First-principles data

Calculations on LaSSbZn in P4/nmm, no. 129 with SevenNet-l3i5 (machine-learned potential) (remark: doubtful: it relaxed to a cell whose proportions differ from the given one's by over 8%) yield a shear modulus (VRH average) of 6.95 GPa, a modulus of elasticity (Hill average) of 19.98 GPa, an elastic constant C11 of 80.14 GPa, an elastic constant C12 of 73.19 GPa, an elastic constant C13 of 51.47 GPa and an elastic constant C33 of 45.78 GPa.

With GFN1-xTB (tight binding), we obtain for ordered Ga1.5Al0.5O3 in R3, no. 146 ((0001) plane strained biaxially by +1.5%) a strain energy of 4.253 meV atom⁻¹ and a ⟨σ_∥⟩ (tension positive) of 4.320 GPa.

Experimentally, HgS (red HgS, P3121) at ambient pressure has a band gap of 2.1 eV. Calculations on rock-salt HgS in Fm-3m (at 2 GPa) with PBEsol+D3(BJ)+SOC yield a computed electronic band gap of 0.00 eV.

Calculations on a 2D sheet of Bi4Sb2Te9 (biaxial in-plane strain ε = -1%) with GGA-PBEsol yield an ionization potential of 5.09 eV.

With GGA-PBE, we obtain for CoNi3Si8 in Pm-3m, no. 221 (under biaxial strain of -1.5% in the (111) plane, other dimensions fixed) (remark: doubtful) a density of states within about 0.4 eV of the Fermi energy of 0.173 states/eV per atom.

With r2SCAN meta-GGA, we obtain for LiNaS4Y2 in Cm, no. 8 a heat of formation of -2.13 eV per atom.

With SCAN, we obtain for Ba2HfO4 in I4/mmm, no. 139 a computed electronic band gap of 3.78 eV.

In experiments on unstrained MnTiO3 (R3c), the ordered moment is 3.9 μB (for Mn, at 2 K, by neutron diffraction). Calculations on MnTiO3 in R3c (+3% biaxial strain in the (0001) plane, other dimensions held) with GGA-PBE yield a highest spin moment of any atom of 4.362 Bohr magnetons, a strain energy of 20.74 meV atom⁻¹ and a ⟨σ_∥⟩ (tension positive) of 9.937 GPa.

With PET-OMat-S (machine-learned potential), we obtain for MoRe2Ti in Fm-3m, no. 225 ((110) plane strained biaxially by -1%) a strain energy of 4.645 meV atom⁻¹ and a ⟨σ_∥⟩ (tension positive) of -4.965 GPa.

Calculations on Sb2SiZn in P3m1, no. 156 with PET-MAD-S 1.6 (machine-learned potential) yield a heat of formation of 0.04 eV per atom.

Experiment gives GaP0.5As0.5 (alloy, F-43m) a smallest direct gap of 2.04 eV (polycrystal, 1e+17 carriers per cm³, 300 K, electroreflectance). Calculations on Ga2PAs in P-4m2 with PBE0@PBE yield a computed lowest direct bandgap of 2.630 eV.

With r2SCAN meta-GGA, we obtain for a 2D sheet of Br4CoCr3S4 a conduction band minimum below the vacuum level of 6.07 eV.

With PBE+D3(BJ), we obtain for NbS8W3 in Pmm2, no. 25 (ε_[001] = +1.2%, uniaxial) a volume per atom of 17.8 Å³ per atom.

With GGA-PBEsol, we obtain for MnNi6Pt in P4/mmm, no. 123 a heat of formation of -0.06 eV per atom.

Measurements on CdS (hexagonal, P63mc) find a shear modulus of 15 GPa (293 K, polycrystal average from single-crystal data) and a Young's modulus of 42 GPa (293 K, polycrystal average from single-crystal data). Calculations on zinc-blende cadmium sulfide with r2SCAN+D4 yield a shear modulus (VRH average) of 16.65 GPa, a modulus of elasticity (Hill average) of 45.86 GPa, an elastic constant C11 of 74.18 GPa, an elastic constant C12 of 56.51 GPa and an elastic constant C44 of 25.40 GPa.

With PET-OMat-S (machine-learned potential), we obtain for P4Sn3 in P6_3/m, no. 176 a heat of formation of 0.23 eV per atom.

Calculations on Pd3Sn in Pmmn with revPBE yield a density of states within about 0.2 eV of the Fermi energy of 0.376 states/eV per atom.

Calculations on ordered In0.5Ga0.5P in P3m1, no. 156 with DFT-LDA yield a unit cell dimension a of 3.954 Å, a cell length c of 13.10 Å, a density of 4.615 g/cm^3, an avg. NN distance r_NN of 2.401 Å, a shortest P–neighbor distance in the first coordination shell of 2.338 Å and a first-shell P bond distance (max.) of 2.526 Å.

Calculations on ordered W0.5Mo0.5N in Pmc2_1, no. 26 with SevenNet-l3i5 (machine-learned potential) yield a heat of formation of -0.34 eV per atom.

When unstrained AlPO4 (phase not stated) is measured, the optical gap is 8.1 eV. With HSE06@PBE, we obtain for α-berlinite (aluminum phosphate) (under biaxial strain of +2% in the (0001) plane, other dimensions fixed) a computed electronic band gap of 7.26 eV.

Calculations on BLaN2 in P-1, no. 2 ((010) plane strained biaxially by -1.5%) with GGA-PBEsol yield a strain energy of 4.674 meV atom⁻¹ and a ⟨σ_∥⟩ (tension positive) of -3.955 GPa.

Calculations on Si2GeO6 in C222 (-0.8% biaxial strain in the (001) plane) with PET-OMAD-S (machine-learned potential) yield a strain energy of 0.643 meV atom⁻¹ and a ⟨σ_∥⟩ (tension positive) of -0.865 GPa.

With PBE+D3(BJ), we obtain for AuCl6Cs2Sb in P4/mmm, no. 123 (P = 2 GPa) (remark: doubtful) a density of states at the Fermi energy of 0.151 states/eV per atom.

With HSE06 hybrid DFT, we obtain for AlAsBN in P3m1, no. 156 a computed electronic band gap of 0.00 eV.